Calculations on Nb2YGe2 (space group No. 139) (lattice fixed to that of YV2Ge2) with r2SCAN meta-GGA yield a mean density of states in a window of roughly ±0.2 eV centred on EF of 0.272 states/eV per atom, an intraband plasma frequency ωp (isotropic average) of 4.565 eV, a Drude ħω_p (ab-plane component) of 5.101 eV, a ρ × λ (directional average) of 17.80 10⁻¹⁶ Ω m², an in-plane ρ0 × λ (⊥ c) of 15.05 10⁻¹⁶ Ω m² and a ρλ figure of merit for c-axis transport of 28.06 10⁻¹⁶ Ω m².
Calculations on ordered Mg0.5Zn0.5Hf (space group No. 99) with WC yield a mean density of states in a window of roughly ±0.2 eV centred on EF of 0.769 states/eV per atom and a ⟨vF⟩ of 3.467 10⁵ m/s.
Calculations on GaCo2Y3 (space group No. 123) ((001) in-plane biaxial strain of -0.75%) with r2SCAN meta-GGA yield a mean density of states in a window of roughly ±0.2 eV centred on EF of 0.488 states/eV per atom, a DOS spin polarization near EF of -3.01 %, a highest spin magnetic moment among all atomic sites of 1.458 μ_B, a total energy per atom referenced to zero strain of 1.170 meV per atom and an average in-plane stress (tensile positive) of -1.061 GPa.
Calculations on In4NP3 (space group No. 160) ((0001) in-plane biaxial strain of +1%) with HSEsol (remark: doubtful: the average over energy may be far from the value at the Fermi level itself, and can even change the other way) yield a mean density of states in a window of roughly ±0.2 eV centred on EF of 0.031 states/eV per atom.
With vdW-DF-cx, we obtain for Cd4Zn2Al (space group I4/mmm) (remark: doubtful: it relaxed to a cell whose proportions differ from the given one's by over 8%) a mean density of states in a window of roughly ±0.2 eV centred on EF of 0.312 states/eV per atom.
Calculations on SnHfS2Te2 (space group No. 156) with DFT-LDA yield a mean density of states in a window of roughly ±0.2 eV centred on EF of 0.282 states/eV per atom.
Calculations on CuPt-ordered GaAs0.5Sb0.5 (space group No. 160) ((0001) in-plane biaxial strain of -1.5%) with DFT (PBEsol) yield a mean density of states in a window of roughly ±0.2 eV centred on EF of 0.025 states/eV per atom, a total energy per atom referenced to zero strain of 4.834 meV per atom and an average in-plane stress (tensile positive) of -2.078 GPa.
Calculations on Al3MoSc2 (space group No. 166) with AM05 yield a mean density of states in a window of roughly ±0.2 eV centred on EF of 0.779 states/eV per atom.
With vdW-DF2, we obtain for Rh2BaGeAs (space group No. 107) ((001) in-plane biaxial strain of +3%) a mean density of states in a window of roughly ±0.2 eV centred on EF of 0.792 states/eV per atom, a total energy per atom referenced to zero strain of 11.41 meV per atom and an average in-plane stress (tensile positive) of 2.119 GPa.
Calculations on AgLaSrGe (space group No. 216) with r2SCAN meta-GGA (remark: doubtful) yield a mean density of states in a window of roughly ±0.2 eV centred on EF of 0.344 states/eV per atom, a ⟨vF⟩ of 3.535 10⁵ m/s, an intraband plasma frequency ωp (isotropic average) of 2.171 eV and a ρ × λ (directional average) of 67.74 10⁻¹⁶ Ω m².
In the lab, MnAlGe (P4/nmm) at ambient pressure shows an ordered moment of 1.4 μB (powder, for Mn, neutron diffraction). With r2SCAN meta-GGA, we obtain for Cu2Sb-type MnAlGe (space group P4/nmm) (at 5 GPa) a mean density of states in a window of roughly ±0.2 eV centred on EF of 0.302 states/eV per atom, a DOS spin polarization near EF of 43.55 % and a highest spin magnetic moment among all atomic sites of 2.492 μ_B.
Calculations on NiCoZr2 (space group No. 11) (external pressure of 8 GPa) with WC yield a mean density of states in a window of roughly ±0.2 eV centred on EF of 0.789 states/eV per atom.